{"compound": "M-DyNbO4", "experiment": "b = 11 Å (diffraction, on the paper's own axes)", "method": "GGA-PBEsol", "unit-cell edge length a [angstrom]": 7.001, "lattice parameter b [angstrom]": 10.92, "cell parameter along the c axis [angstrom]": 5.058, "mass density [g/cm3]": 7.285, "average nearest-neighbor distance [angstrom]": 1.954, "conventional unit-cell parameter β [deg]": 131.2}
{"compound": "In6GaPAs6", "space_group": "Cm", "method": "r²SCAN", "unit-cell edge length a [angstrom]": 7.374, "lattice parameter b [angstrom]": 4.256, "cell parameter along the c axis [angstrom]": 24.48}
{"compound": "Hg5ZnS6", "space_group": "P3m1", "method": "r²SCAN", "unit-cell edge length a [angstrom]": 4.116, "cell parameter along the c axis [angstrom]": 20.37}
{"compound": "D022 TaPd3", "system": "niobium incorporated on the tantalum sublattice, 1/9 substitution", "method": "r²SCAN", "unit-cell edge length a [angstrom]": 3.895, "cell parameter along the c axis [angstrom]": 8.011, "mean distance between the dopant and its 12 nearest neighbours [angstrom]": 2.786, "lattice volume change on a per-atom basis [%]": 0.060}